When Pb2SnSe2Te in #164 (+4.5% biaxial strain in the (10-10) plane) is calculated with TM, the calculated energy band gap is 0.0 eV. When AgCuZnSiTe4 in I-4 is calculated with HISS, the reciprocal of the direction-averaged inverse hole effective mass is 0.267 m0, the arithmetic mean of the Voigt and Reuss shear moduli is 23.01 GPa, the modulus of elasticity (Hill average) is 59.98 GPa, the C11 is 70.52 GPa, the C12 is 38.06 GPa and the C13 is 41.94 GPa. We ran LDA (VWN) on CsLiCdS2 in P3m1 and found that its me* is 0.20 m0. When KLiMgTe2 in I-4m2 is calculated with PBEsol, the bulk modulus B is 20 GPa. When CdI2-type TiTe2 (+1.5% uniaxial strain along [1-100]) is calculated with rVV10 (remark: without LO-TO splitting), the ω_max(Γ) is 248 cm^-1. We ran rVV10 on ZnS in P6222 and found that its formation enthalpy is -0.7 eV atom⁻¹. As measured, ZnS (phase not stated) has a formation enthalpy of -205 kJ/mol (298 K). When ZnZr3 in P63/mmc (on the lattice of MgZr3) is calculated with LDA (remark: doubtful: the average over energy may be far from the value at the Fermi level itself, and can even change the other way), the density of states N(E) averaged over approximately EF ± 0.2 eV is 1.355 states/eV per atom. When Mg2CdZn2Se5 in R3m (+0.5% biaxial strain in the (0001) plane) is calculated with r2SCAN (remark: without LO-TO splitting), the ω_max(Γ) is 321 cm^-1. We ran PBEsol on Ti3TaO in Pm-3m and found that its Poisson's ratio (Hill) is 0.330, its polycrystalline longitudinal sound velocity is 5.862 km s⁻¹, its transverse elastic wave velocity in the polycrystal is 2.951 km s⁻¹ and its θD from elastic constants is 408.5 K. When MgMnPt4Au2N2 in #139 (on the lattice of MgMnNi4Au2N2) is calculated with r2SCAN, the net spin moment is 0.4 μ_B/atom. We ran MS-PBEl on Co2AlSi2 in #164 (+1% biaxial strain in the (0001) plane) and found that its cell volume per atom is 12 Å³/atom. We ran PET-MAD-S 1.6 (machine-learned potential) on ScSeF in #63 and found that its θD from elastic constants is 370.4 K. We ran HSE06 on 9R-BaRuO3 (-1.6% uniaxial strain along [0001]) and found that its density of states N(E) averaged over approximately EF ± 0.4 eV is 0.349 states/eV per atom, its energy relative to the unstrained structure is 2.563 meV/atom and its uniaxial stress σ (positive in tension) is -3.844 GPa. When Li3NbO4 in #139 (+0.75% biaxial strain in the (110) plane) is calculated with HSE06, the cell volume per atom is 9 Å³/atom. As measured, unstrained Li3NbO4 (C2/m) has a volume of 9.39 Å³/atom (20 K, diffraction). When SnHfO3 in #11 is calculated with PBEsol, the orientationally averaged refractive index in the long-wavelength limit is 2.519. We ran SOGGA on Mg7Zn in Fm-3m (remark: without LO-TO splitting) and found that its ω_max(Γ) is 283 cm^-1. We ran WC on MgZn2S2Te in #44 and found that its calculated energy band gap is 1.0 eV. When Sr2CdO3 in #44 (+2.4% biaxial strain in the (001) plane, other dimensions held) is calculated with HSE06 (remark: doubtful: the cells may differ in a second way, such as a distortion that only some of them made, so their differences needn't come from the stated change; without LO-TO splitting), the ω_max(Γ) is 452 cm^-1. We ran r2SCAN on Ga3AlPAs3 in P3m1 (-2% biaxial strain in the (0001) plane) and found that its cell volume per atom is 21 Å³/atom. When Ag3TiRh4 in #123 is calculated with vdW-DF, the density of states N(E) averaged over approximately EF ± 0.2 eV is 1.299 states/eV per atom. When In2Ga2Se3Te in #8 (+1% biaxial strain in the (100) plane) is calculated with HSE06+D3(BJ) (remark: without LO-TO splitting), the ω_max(Γ) is 291 cm^-1. When V10CrMo in C2/m is calculated with r2SCAN, the Cr–neighbour distance averaged over the 8 closest atoms is 2.564 Å and the Mo–neighbour distance averaged over the 8 closest atoms is 2.575 Å. When Cs2Li4Br5Cl in #121 is calculated with HSE06, the calculated energy band gap is 5.8 eV. We ran PET-OMat-S (machine-learned potential) on Co7Cu in #225 and found that its polycrystalline longitudinal sound velocity is 5.841 km s⁻¹, its transverse elastic wave velocity in the polycrystal is 3.175 km s⁻¹ and its θD from elastic constants is 474.6 K. When Cd2Sn2AsSb3 in #5 is calculated with r2SCAN, the calculated energy band gap is 0.0 eV. We ran BLYP on CsRbAu2H6 in #119 (remark: doubtful) and found that its me* is 0.60 m0. When BaZrN2 in #129 is calculated with HSE06, the calculated lowest direct band-gap energy E_dir is 2.075 eV. In experiments on it, the smallest direct gap is 1.99 eV (298 K, diffuse reflectance). When RhPd3 in #139 is calculated with optB88-vdW (remark: doubtful), the cell volume per atom is 15 Å³/atom. We ran WC on Zr2AlC MAX phase in #194 and found that its calculated energy band gap is 0.0 eV. When RbNa2TeH in #123 is calculated with MACE-MPA-0 (machine-learned potential), the formation enthalpy is -0.6 eV atom⁻¹. We ran LDA on LaZrPd2 in P4/mmm (remark: doubtful) and found that its average Fermi velocity is 3.531 10⁵ m/s. When InAl4N5 in #166 is calculated with vdW-DF3-opt2 (remark: doubtful: it includes the strain energy of another functional's geometry), the formation enthalpy is -1.0 eV atom⁻¹.